Calculated properties

With DFT-PBE, we obtain for a Sn(Si) center (site 1 of 3) in W₃MoSi₈ (C2/m, monoclinic) (1 of 24 replaced) a lattice constant a of 9.161 Å, a lattice constant b of 9.181 Å, a lattice constant c of 4.581 Å, a mean distance from the doped site to its 10 nearest neighbours of 2.721 Å and a change in volume per atom of 1.952 %.

Calculations on TaV₂MoO₆ (R3, rhombohedral) with DFT (r2SCAN) (remark: doubtful: the run may have ended in a false, metastable or unconverged electronic or spin state) yield a volume of 10.6 Å³ per atom.

Calculations on a (110) film of IrCoAl2 (about 8 Å thick, with Ti for the outermost Al) with DFT (r2SCAN) yield a work function of 4.72 eV.

With DFT-PBEsol, we obtain for the (110) surface of orthorhombic tridymite (silicon(IV) oxide) (C222₁, orthorhombic) (thickness t = 8.8 Å) an electron affinity of 4.65 eV. Experimentally, SiO2 (phase not stated) has an electron affinity of 0.9 eV.

With DFT-PBE, we obtain for the (010) surface of ZrTi₃N₄ (C2/m, monoclinic) (thickness t = 7.7 Å) a density of states within about 0.2 eV of the Fermi level of 0.543 states/eV per atom.

With SevenNet-0 (machine-learned potential), we obtain for a neutral Ta vacancy in Ta2VC3 (I4/mmm) (30-atom cell, from the pure elements) a formation energy of 3.64 eV.

With Stillinger-Weber (force field), we obtain for Cd2Zn8TeS5Se4 (Pm) a shear modulus (Hill average) of 33.81 GPa, a Young's modulus (Hill average) of 88.39 GPa, a highest zone-centre vibration of the computed cell of 445.9 cm⁻¹, an energy of mixing from CdZn4S3Se2 and CdZn4Te3Se2 in the Cm structure of 1.636 meV/atom, a Poisson's ratio (Hill average) of 0.307 and a longitudinal speed of sound in a polycrystal of 4.973 km/s.

Calculations on a sheet of orthorhombic GeS (Pnma) (3 layers) with hybrid DFT (HSE06) yield a theoretical band gap of 2.01 eV. When GeS (Pnma) is measured, the band gap is 1.6 eV (nanostructure, 60 layers, absorption edge).